{"compound": "MnBiSbTe4", "system": "2D form", "method": "DFT-LDA", "electron affinity [eV]": 4.45}
{"compound": "Ga5AlPAs5", "space_group": "Pm", "system": "neutral arsenic vacancy (site 5 of 5), supercell size: 24 atoms, reference: pure elements", "method": "PBE+D3(BJ)", "remark": "doubtful: it includes the strain energy of another functional's geometry", "formation energy [eV]": 3.23}
{"compound": "HgIn", "space_group": "R-3m", "system": "silicon-on-indium substitution, 4% Si-doped, under +2.4% (0001) epitaxial strain", "method": "DFT (PBEsol)", "lattice constant a [Å]": 3.683, "lattice constant c [Å]": 12.65, "mean distance from the doped site to its 6 nearest neighbours [Å]": 2.796, "change in volume per atom [%]": -1.366}
{"compound": "FeB-type HfSi", "system": "neutral hafnium interstitial, in the hafnium-rich limit, using a cell of 32 atoms", "method": "DFT (PBEsol)", "formation energy [eV]": 6.86}
{"compound": "VRuN", "space_group": "I-4m2", "system": "(100) facet, thickness t = 10.1 Å", "method": "DFT (PBE)", "density of states within about 0.2 eV of the Fermi level [states/eV per atom]": 0.708}
{"compound": "zincblende SnGe", "system": "neutral germanium vacancy, cell size N_atoms = 32", "method": "DFT (PBE)", "mean outward shift of the defect site's first shell of neighbours [Å]": -0.389, "largest shift of a host atom [Å]": 0.389}
{"compound": "θ-Al2O3", "space_group": "C2/m", "system": "(100) facet, thickness t = 17.4 Å", "method": "PET-OMat-S (machine-learned potential)", "surface energy [J/m2]": 0.63, "observed": "Al2O3 (phase not stated): mean surface energy = 0.9 J/m²"}
{"compound": "InAl3AsBi3", "space_group": "Cm", "system": "(010) facet, thickness t = 11.1 Å", "method": "PET-OMAD-S (machine-learned potential)", "surface energy [J/m2]": 0.37}
{"compound": "BaTe", "system": "thin (110)-oriented layer, ~10 Å thick, outermost Ba replaced by Cd", "method": "DFT (PBEsol)", "mean distance to the nearest neighbour [Å]": 3.058, "height between the outermost atoms [Å]": 7.236, "distance from a replaced site to the nearest atom of the rest of the film [Å]": 2.868}
{"compound": "BiSb3Se3Te3", "system": "neutral selenium on the antimony site (next to 3 Se and 3 Te) in a sheet, supercell size: 20 atoms, reference: pure elements", "method": "DFT (PBEsol)", "formation energy [eV]": 1.19}
{"compound": "HfZrSe4", "space_group": "R-3m", "system": "(11-20) facet, thickness t = 5.0 Å", "method": "DFT (PBE)", "remark": "doubtful: it includes the strain energy of another functional's geometry", "surface energy [J/m2]": -0.15}
{"compound": "wolframite-type InNbO4", "system": "(001) facet, thickness t = 5.1 Å", "method": "HSE03", "theoretical smallest direct gap [eV]": 4.073}
{"compound": "NiAsP", "space_group": "Pca2_1", "method": "DFT (PBEsol)", "lattice constant a [Å]": 5.551, "lattice constant b [Å]": 5.555, "lattice constant c [Å]": 5.552, "density [g/cm³]": 6.386, "mean distance to the nearest neighbour [Å]": 2.273, "shortest distance between two atoms [Å]": 2.247}
{"compound": "Mo2Se3Te", "space_group": "P3m1", "method": "hybrid DFT (HSE06)", "theoretical widest gap near the Fermi level [eV]": 0.775, "theoretical gap between filled and empty levels [eV]": 0.775, "observed": "Mo2Se3Te (alloy, P63/mmc): optical gap = 1.42 eV (1 layer, photoluminescence peak)"}
{"compound": "YAg2", "space_group": "I4/mmm", "method": "PET-OMat-S (machine-learned potential)", "formation energy [eV/atom]": -0.35, "observed": "formation enthalpy = -79.8 kJ/mol (high-temperature direct synthesis calorimetry)"}
{"compound": "Sr2TiSnO6", "space_group": "I4/m", "method": "DFT (r2SCAN)", "formation energy [eV/atom]": -2.96}